First-principles data

ordered In0.5Ga0.5As in Pmc21, no. 26 by HSEsol -> calculated smallest direct gap 0.610 eV; vs experimental value: In0.5Ga0.5As (alloy, F-43m): band gap 0.72 eV (polycrystal, 300 K, direct, n = 5e16 to 2.5e18 cm-3, photoconductivity)
GaAlAsSb in Pmm2, -2.4% biaxial strain in the (001) plane, other dimensions held by HSE06 hybrid DFT -> calculated smallest direct gap 1.113 eV
rock-salt CdS by GW (G₀W₀@r²SCAN) -> calculated smallest direct gap 2.758 eV; vs experimental value: CdS (P63mc): band gap 2.4 eV (bulk)
HgPbS2 in P-4m2, no. 115, at 1 GPa by PBE0+SOC -> calculated smallest direct gap 2.186 eV
ordered Sc0.5Al0.5N in C2/m, no. 12, +2% uniaxial deformation along [100], cell otherwise fixed by DFT (PBEsol) -> calculated smallest direct gap 1.542 eV
ordered In0.75Ga0.25Se0.75S0.25 in Cm, no. 8, at 6 GPa by DFT-LDA -> calculated smallest direct gap 0.578 eV
MgGa2HfO6 in R3, no. 146, -2.4% strain applied along the [11-20] axis by HSE06 hybrid DFT -> calculated smallest direct gap 5.452 eV
Bi4O7 in P-1, +2% biaxial strain in the (001) plane, other dimensions held by r2SCAN meta-GGA -> calculated smallest direct gap 1.728 eV; vs experimental value: unstrained Bi4O7 (P-1): band gap 1.82 eV (powder, UV-vis diffuse reflectance)
ZnInAlS4 in I-4, no. 82, +3% equibiaxial strain in (100) by HSE06 hybrid DFT -> calculated smallest direct gap 3.126 eV, energy relative to the unstrained cell 7.562 meV/atom, mean in-plane stress, positive in tension 1.701 GPa
YNbO4 in P2/c, no. 13 by HSE06 hybrid DFT -> calculated smallest direct gap 5.325 eV, hole mass (harmonic mean over directions) 1.678 m_e; vs experimental value: YNbO4 (C2/c): optical gap 4.4 eV (at an unstated temperature, from Tauc plots of transmittance, on a single crystal)
orthorhombic SnS in Pnma, no. 62, -3.6% (010) biaxial strain, out-of-plane dimension fixed by HSE06 hybrid DFT -> calculated smallest direct gap 1.337 eV; vs experimental value: unstrained SnS (alpha-SnS, orthorhombic Pnma): smallest direct gap 1.3 eV (single crystal, 300 K, spectroscopic ellipsometry)
CsBrF2 in Pnnm, no. 58 by DFT (PBEsol) -> calculated smallest direct gap 3.508 eV